## PdAuAgIn2 in P3m1
DFT-HSE06 results
average DOS within approximately ±0.2 eV of the Fermi level: 0.334 states/eV per atom

## MoRh<sub>2</sub>Ti<sub>3</sub> in P4/mmm, in the Ti<sub>3</sub>MoCu<sub>2</sub> lattice
DFT-r2SCAN results
room-temperature resistivity: 23 uOhm cm

## ClSbSe in C2/m, +2% biaxial strain parallel to (100)
PET-MAD-S 1.6+D3(BJ) (machine-learned potential) results
volume per atom: 28 A^3/atom

## alpha-AuF<sub>6</sub>O<sub>2</sub>, at p = 3 GPa
HSE06+D3(BJ) results
volume per atom: 12 A^3/atom
measured: AuF6O2 (P-1) at ambient pressure: volume 13.06 Å³/atom (diffraction)

## CuNi<sub>2</sub>Zn<sub>4</sub> in I4/mmm
DFT (LDA) results
average DOS within approximately ±0.2 eV of the Fermi level: 0.313 states/eV per atom

## Al3P2As in P3m1
MS2 results
computed energy band gap: 1.7 eV

## AgF<sub>8</sub>ScSr<sub>2</sub> in I4/mmm
DFT-PBEsol results
static dielectric constant κ: 11

## Ag<sub>2</sub>HfMg in Fm-3m
DFT-PBEsol results
K<sub>0</sub>: 109 GPa

## AlSc<sub>2</sub>Zn in Fm-3m
LAK results
volume per atom: 19 A^3/atom

## Ag<sub>2</sub>AlLaMg in I-4m2
PET-OMat-S (machine-learned potential) results
E<sub>form</sub>: -0.3 eV atom⁻¹

## Au<sub>2</sub>MgSnZn in P3m1
DFT-r2SCAN results
calculated density: 10.06 g cm⁻³
mean nearest-neighbour (NN) spacing: 2.691 Å
lattice parameter a: 4.593 Å
cell length c: 5.441 Å
average nearest-neighbor distance at the 11-coordinate Sn site: 3.034 Å

## Al<sub>3</sub>BGaSb<sub>5</sub> in R3m
DFT-PBEsol results
E<sub>form</sub>: 0.1 eV atom⁻¹